Calculated properties

Formula	Space group	Case	experimental value	Method	Remark	Calculated band gap [eV]
TaW7	P2/m	-	-	optB88-vdW	-	0.00
BVSi2	R3m	-	-	WC	-	0.00
HgCdSeTe	P3m1, No. 156	-	-	HSE06	-	0.00
TiSiO$_4$	Cmmm, No. 65	+1.6% biaxial strain parallel to (010), zero out-of-plane strain	-	PBE	-	1.07
trigonal ordered MoS0.5Se0.5Te	P3m1, No. 156	-1.5% biaxial strain in the (0001) plane	-	HSE06@PBE	-	0.69
Ni4SiGe3	Pm	+3.6% shear strain between [001] and [010]	-	WC	-	0.00
Zn$_2$CuO$_3$	Cm, No. 8	-	-	vdW-DF-C09	-	0.00
GeSe	-	atomically thin sheet	-	GLLB-SC	-	1.51
Ga$_4$Al$_2$P$_3$As$_3$	P1, No. 1	uniaxial strain ∥ [010]: -2%	-	HSEsol	-	1.76
beta-cristobalite SiO$_2$	I$\bar{4}$2d, No. 122	-	SiO2 (amorphous, fused silica): band gap = 9.0 eV (298 K)	HSE06@PBE	-	7.54
NbTaK$_2$O$_6$	P4/mmm, No. 123	at a pressure of 2 GPa	KTa0.5Nb0.5O3 (alloy) at ambient pressure: band gap = 3.6 eV	HSE06@PBE	-	3.51
rutile HfO2	P42/mnm	-1% uniaxial strain along [100]	unstrained HfO2 (amorphous): band gap = 5.7 eV (electron energy loss spectroscopy)	PBEsol	-	3.90
W$_2$SeTe$_3$	P3m1, No. 156	-	-	r2SCAN+rVV10	-	0.83
Ge$_3$Si	R3m, No. 160	+1.2% shear deformation between [0001] and [11$\bar{2}$0]	-	GFN1-xTB (tight binding)	-	0.17
Al$_4$SbPS$_3$	P$\bar{6}$m2, No. 187	at a pressure of 4 GPa	-	PBE+D3(BJ)	-	0.00
spinel Zr$_3$N$_4$	-	-	Zr3N4 (phase not stated): band gap = 2.2 eV (approximate value)	HSE06@PBE	-	1.76
MoWS$_4$	P$\bar{6}$m2, No. 187	-	MoWS4 (alloy, P63/mmc): band gap = 1.4 eV (photoluminescence at ambient conditions)	rev-vdW-DF2	-	0.88
Al2PBi	R-3m	-2.4% biaxial strain in the (0001) plane	-	PBEsol	-	0.00
trirutile Ta$_2$MgO$_6$	-	-	band gap = 4.28 eV (absorption edge in optical transmission)	HSE06@PBE	-	4.71
In2AlPAs2	Cm	at 4.5 GPa	-	HSE06@PBE	-	1.96
TaGaCGe	P3m1, No. 156	at a pressure of 1.5 GPa	-	PBE	-	0.00
Pb$_6$SSe$_3$Te$_2$	Pm, No. 6	uniaxial strain ∥ [001]: -3%	-	PBEsol	doubtful: the gap is so narrow that the bands may be crossed or inverted	0.11
zinc-blende AlAs	-	+1% biaxial strain parallel to (001), zero out-of-plane strain	unstrained AlAs (F-43m): band gap = 2.16 eV (298 K)	WC	-	1.31
VBr$_3$	-	atomically thin sheet, in-plane ε$_{xx}$ = ε$_{yy}$ = +0.5%	-	HSE06	-	2.29